DFT results

Compound, Symmetry, System, Theory, Remark, Result, experimental value
Sc2FeCoO6, R3, -, PBEsol, -, cell volume per atom 10.3 Å^3/atom, -
triclinic ordered Sc0.8Al0.1In0.1N, P-1, -, r2SCAN, doubtful: it includes the strain energy of another functional's geometry, formation energy -1.86 eV atom⁻¹, -
tetragonal Sc2BC2, I4/mmm, "Zr_Sc, 1-in-10 replacement", r2SCAN, -, mean density of states in a window of roughly ±0.4 eV centred on EF 0.322 states/eV per atom, -
chalcopyrite AgGaSe2, -, "Ge_Ga, 1-in-8 replacement", PBEsol, -, computed ε(lowest unoccupied) − ε(highest occupied) 0.000 eV, -
rhombohedral ordered Zn0.5Hg0.5Se0.5Te0.5, R3m, -, PET-MAD-S 1.6+D3(BJ) (machine-learned potential), -, cell volume per atom 28.4 Å^3/atom, -
monoclinic YNbO4, P21, "(100) facet, 15.3-Å-thick slab", PBEsol, -, electron affinity χ 4.28 eV, -
HfSnO4, Cmmm, -, LDA, -, computed energy band gap 2.25 eV, -
trigonal TiAsI, P3m1, "2D slab, 1-layer", rev-vdW-DF2, -, average nearest-neighbor distance 2.634 Å; thickness t measured between outermost atomic centres 3.176 Å; lattice parameter a 3.754 Å, -
orthorhombic Zn2Al3, Immm, "(010) facet, 21.3-Å-thick slab", PBEsol, -, electron work function 4.11 eV, -
Ta2NiS5, Cmcm, "sheet, 1 layer", r2SCAN, -, electron work function 5.57 eV, -
AgCuAl, Imm2, -, r2SCAN, -, formation energy -0.09 eV atom⁻¹, -
purple plague (AuAl2), Fm-3m, "(111) surface, 13.9 Å film", MS2, -, electron work function 4.32 eV, -
rhombohedral GeSb2Te4, R3m, -, PET-OMat-S (machine-learned potential), doubtful: it includes the strain energy of another functional's geometry, formation energy -0.10 eV atom⁻¹, "GeSb2Te4 (layered tetradymite-like, R-3m): formation enthalpy = -79.14 kJ/mol (298 K, silver-saturated, extrapolated from 455-505 K, EMF of galvanic cells)"
monoclinic HfSi2O6, C2, -, PBE, doubtful: it includes the strain energy of another functional's geometry, formation energy -2.93 eV atom⁻¹, -
layered Li2MnO3, C2/m, "neutral Mn-on-Li antisite (site 2 of 3), 36-atom cell, from the pure elements", LDA, -, formation energy 2.70 eV, -
claudetite (As2O3), -, -, HSE06@PBE, -, computed energy band gap 4.99 eV, band gap = 4.0 eV (monoclinic)
hexagonal ordered Sn0.5Ge0.5, P-6m2, -, PBE, -, lattice parameter a 4.373 Å; unit-cell parameter c 7.211 Å; ρ 5.321 g cm⁻³; average nearest-neighbor distance 2.600 Å; minimum interatomic distance excluding H atoms 2.518 Å, -
tetragonal RuO2, P42/mnm, "F_O, 1-in-16 replacement", r2SCAN, -, substitutional energy -0.78 eV, -
hexagonal ordered Hf0.5Zr0.5Fe2, P-6m2, -, RPBE, -, mean density of states in a window of roughly ±0.4 eV centred on EF 0.901 states/eV per atom; spin polarisation of the electronic states near the Fermi level -9.57 %; maximum spin magnetic moment on a single atom 1.776 μ_B, -
monoclinic RuPdGeSi, P21, "(100) facet, 14.4-Å-thick slab", r2SCAN, -, electron work function 4.41 eV, -
rock-salt SnSe, Fm-3m, -, PBEsol, -, lattice parameter a 5.950 Å, a = 6.02 Å (cF8)
α-Ga2O3, R-3c, "(0001) surface, 6.7 Å film", HSE06@PBE, -, ionisation energy 8.50 eV, -
monoclinic ZrSnS4, P2/m, "2D slab, 1-layer", SevenNet-0+D3(BJ) (machine-learned potential), -, cleaving energy 0.35 J/m^2, -
orthorhombic ordered Sn0.5Ge0.5O2, Cmmm, "(010) facet, 13.1-Å-thick slab", PBEsol, -, electron affinity χ 6.50 eV, -
monoclinic FeC2N2S2, C2/m, "2D slab, N = 2 layers", r2SCAN+rVV10, -, electron affinity χ 4.77 eV, -
rhombohedral CoFe, R-3m, -, r2SCAN, -, net spin moment 2.30 Bohr magnetons per atom, "CoFe (CsCl type (B2), Pm-3m): saturation moment per atom = 2.35 μB (atomically ordered)"
MgSn3PbSe3Te2, Cm, -, PBE, -, formation energy -0.50 eV atom⁻¹, -
cubic Ag5W3, Im-3m, -, EAM (force field), -, cell volume per atom 16.7 Å^3/atom, -
trigonal Zn6Se2STe3, P31m, -, PBEsol, -, formation energy -0.51 eV atom⁻¹, -
MgZnGe2Te6, Pm, -, revTPSS, doubtful: it includes the strain energy of another functional's geometry, formation energy -0.19 eV atom⁻¹, -
chalcopyrite ZnGeP2, I-42d, "Sn_P, 1-in-16 replacement", PBE, -, computed width of the largest electronic gap close to EF 0.565 eV; computed ε(lowest unoccupied) − ε(highest occupied) 0.000 eV, "undoped ZnGeP2 (I-42d): band gap = 2.0 eV (single crystal, absorption edge and electroreflectance)"
monoclinic ordered Hf0.5Zr0.5O2, P21/m, -, LDA, -, computed minimum direct band gap 4.199 eV, -